DFT results

- UZr2N3 (space group Pnma, #62): r²SCAN G 128 GPa, tensile modulus 324 GPa
- Ba2MnTiO6 (space group R-3m, #166), (01-12) slab, on: anion: r2SCAN+U H adsorption energy at an anion site -2.00 eV
- Sc4S3 (space group Cmcm, #63): r²SCAN magnetic moment per atom 0.00 μ_B/atom
- chalcopyrite CdGeAs2: r²SCAN V/N 25.2 A^3/atom
- WRh5 (space group Cmmm, #65), Ar interstitial: r²SCAN (remark: with the framework broken) single-atom argon binding energy in the host -11.39 eV
- Li2MgGeTe4 (space group I-4, #82): HSE06 calculated minimum direct energy gap 2.15 eV, calculated band-gap energy (incl. SOC) 1.64 eV
- TlAgS (space group Pnma): a search for surface states (r2SCAN) (remark: a narrow gap among heavy atoms, without spin-orbit coupling) calculated in-gap extent of unoccupied surface states below the bulk CBM 0.00 eV, calculated extension of filled surface states into the gap from the valence band edge 0.00 eV, calculated portion of the bandgap spanned by surface states 0.00 eV
- Cu3AsSe2S2 (space group C2): RPBE ΔE_O (RPBE) 1.80 eV, RPBE Ead(CO) -0.42 eV, RPBE adsorption energy of O relative to that of CO 2.23 eV
- Pd2Cd (space group Pnma, #62), neutral Pd-site vacancy, Pd-rich: r²SCAN formation energy 1.09 eV
- Zr6N5 (space group C2/m, #12), Cu at infinite dilution: r²SCAN dilute heat of solution of Cu 1.67 eV, E_sol(Cu) at the solubility limit 2.08 eV, lattice volume change per dissolved copper atom 11.5 Å^3, change in heat of solution ΔH_sol on going from the elemental reference to saturation 0.41 eV
- Y2MgO (space group R-3m), (0001) surface: r²SCAN surface energy γ 0.97 J m-2
- ZnBeSi2N4 (space group I-4, #82): HSE06+D3 V/N 9.0 A^3/atom
- Pt15AlSn4 (space group P4/mmm): r²SCAN V/N 16.0 A^3/atom
- Y4As3 (space group R-3m, #166): r2SCAN+rVV10 interlayer sliding barrier 10.98 meV Å⁻², sliding barrier ΔE_slide (larger value if there are two inequivalent gaps) 10.98 meV Å⁻²
- NaGe3Te4 (space group Cmmm, #65): r2SCAN+rVV10 D_calc 5.86 g cm⁻³, energy relative to competing phases 84 meV per atom, E_coh 3.12 eV atom⁻¹, N(EF) 0.41 per eV per atom
- Mn2C (space group Pnnm, #58), (1 0 1) slab: RPBE ΔE_O (RPBE) -0.08 eV
- PdCd8Zn7Sn16Sb32 (space group P-4, #81): r2SCAN+rVV10 bulk modulus K 48 GPa
- Pr4Al3Si (space group Pmm2, #25): r²SCAN formation enthalpy -0.54 eV atom⁻¹
- FeCo2 (space group I4/mmm): OFR2 D_calc 8.78 g cm⁻³, N(EF) 0.67 per eV per atom
- TbSnGe (space group Cmcm, #63), (1 5 1) slab: r2SCAN+rVV10 surface energy γ 1.10 J m-2
- PuCoSi2 (space group P21/m): r²SCAN G 91 GPa, tensile modulus 221 GPa
- TiAsTe (space group Immm, #71): r2SCAN+rVV10 elongation of the equilibrium crystal habit 1.18, flatness of the equilibrium crystal habit 1.69, percentage of total facet area from the dominant form in the equilibrium morphology 58 %, weighted surface energy of the Wulff shape 0.777 J m-2, 5 nm particle formation energy -0.655 eV atom⁻¹, particle sphericity from the Wulff construction 0.84
- TbSb3Se6 (space group P2_1/m, #11), H interstitial: the study of a defect (r2SCAN+rVV10, against HSE06's band edges) formation energy of interstitial H⁺ with the Fermi level at the valence band maximum 0.83 eV, defect formation enthalpy at mid-gap EF under the growth conditions most favourable to the defect 1.34 eV
- Ti3AsN (space group Cmcm, #63): r²SCAN bulk modulus K 185 GPa
- AuBe5-type UNi5: r²SCAN magnetic moment per atom 0.02 μ_B/atom
- YRh3P2 (space group C2/m, #12), (1 1 -3) slab: r²SCAN surface energy γ 1.48 J m-2
- B2 FeCo (space group Pm-3m, #221), (1 1 0) slab, slab: large: RPBE RPBE Ead(CH3) 0.66 eV
- ZnGeF6 (space group R-3, #148): a hybrid's calculation of manganese's light (HSE06 ΔSCF on r2SCAN+U's structure, scaled to measurement) luminescence energy of divalent manganese 2.296 eV
- NbIn31P32 (space group P-43m): r²SCAN V/N 25.7 A^3/atom
- Sc3N2 (space group R-3m, #166): HSE06 calculated band gap 0.00 eV
- ThSi2-type YSi2 (space group I4_1/amd, #141): r²SCAN D_calc 4.19 g cm⁻³, energy relative to competing phases 80 meV per atom, E_coh 5.05 eV atom⁻¹, N(EF) 0.41 per eV per atom [experimental value: density 4.39 g/cm³ (tetragonal, theoretical density)]
- LaP2 (space group Cc, #9): r²SCAN formation enthalpy -1.27 eV atom⁻¹